First-principles data

[PBE+U] CrNa4O4 [P-1]: net magnetization = 0.22 μB/atom
[DFT (r2SCAN)] CuK2Sb [Cmcm], +1% isotropic strain within the (001) plane: maximum first-shell bond length around antimony = 2.504 Å, relative change in the (001) interplanar spacing = -0.897 %
[DFT (r2SCAN)] Sn5C3 [P-43m]: bulk elastic modulus = 90 GPa
[GW (G₀W₀@PBEsol)] zincite (ZnO): theoretical bandgap energy = 2.03 eV; vs experiment: band gap = 3.2 eV (wurtzite)
[SevenNet-0 (machine-learned potential)] Y2PTe2S [P-3m1] (remark: doubtful: it relaxed to a cell whose proportions differ from the given one's by over 8%): lowest optical phonon frequency at Γ (imaginary shown as negative) = -88.21 cm-1
[DFT (PBEsol)] NiCoPtSi6 [Imm2]: average DOS within approximately ±0.2 eV of the Fermi level = 0.165 states/eV per atom
[GFN1-xTB (tight binding)] Ni3PdSi4 [Pm], ε = +2.4% along [001], all other strain components zero (remark: doubtful: it relaxed to a cell whose proportions differ from the given one's by over 8%): E(ε) − E(0) = 3.203 meV atom⁻¹, σ (uniaxial, tension positive) = 2.738 GPa
[DFT (PBE)] PFeO3 [P4mm], pressurized to 5 GPa: net magnetization = 0.97 μB/atom
[rev-vdW-DF2] MoNbS3Se, 2D sheet, uniaxially strained by +1.5% along a shortest lattice vector: theoretical bandgap energy = 0.00 eV
[HSE06@PBE] B1 AlN, sheared by +3.6% between the [001] and [110] axes: theoretical smallest valence-to-conduction band gap at the same k-point = 6.826 eV; vs experiment: AlN (F-43m): smallest direct gap = 5.93 eV (film, spectroscopic ellipsometry)
[WC] Hf2Te2P, 2D sheet, at the lattice parameters of Ti2Te2P: average DOS within approximately ±0.2 eV of the Fermi level = 0.426 states/eV per atom
[rev-vdW-DF2] GaB3N3P [P-6m2], at the lattice parameters of AlB3N3P: average nearest-neighbor distance ⟨dNN⟩ = 1.788 Å, mean Ga-site bond distance (CN = 3) = 1.788 Å
[HSE06@PBE] Ga5AlN6 [P-6m2]: theoretical smallest valence-to-conduction band gap at the same k-point = 2.913 eV
[PET-MAD-S 1.6 (machine-learned potential)] ordered ZnS0.4Se0.4Te0.2 [R3m], +2.4% isotropic strain within the (10-10) plane: V/N = 23.2 Å^3/atom
[DFT (LDA)] ordered AlP0.75As0.25 [I-42m], +1% (001) biaxial strain, out-of-plane dimension fixed: directionally averaged hole effective mass (harmonic mean) = 0.343 m_0, E(ε) − E(0) = 2.407 meV atom⁻¹, average in-plane stress (σxx + σyy)/2 (tensile > 0) = 1.839 GPa
[DFT (r2SCAN)] In3B5As8 [Pm]: V/N = 19.2 Å^3/atom
[GW (G₀W₀@PBE)] PtZrGe [F-43m]: theoretical bandgap energy = 1.52 eV
[DFT (r2SCAN)] Zn2CdMg3Te6 [Pm]: theoretical bandgap energy = 1.69 eV
[DFT (PBEsol)] Al2Si2O7 [Fd-3m], pressurized to 6 GPa: directionally averaged hole effective mass (harmonic mean) = 1.401 m_0
[DFT (r2SCAN)] SrKCO3F [P-6m2], -0.75% uniaxial deformation along [0001] (remark: doubtful): directionally averaged hole effective mass (harmonic mean) = 2.000 m_0
[DFT (PBE)] Ni3Nb3C [Fd-3m]: net magnetization = 0.00 μB/atom
[DFT (PBE)] Ti2BiLiO6 [R3], +2% (0001) biaxial strain, out-of-plane dimension fixed: theoretical smallest valence-to-conduction band gap at the same k-point = 2.977 eV
[DFT (LDA)] ordered Al0.75In0.25N [Pm-3m] (remark: doubtful): directionally averaged hole effective mass (harmonic mean) = 0.408 m_0
[MACE-MPA-0 (machine-learned potential)] Ni5S8 [C2/m], +2% biaxial strain in the (001) plane: V/N = 16.2 Å^3/atom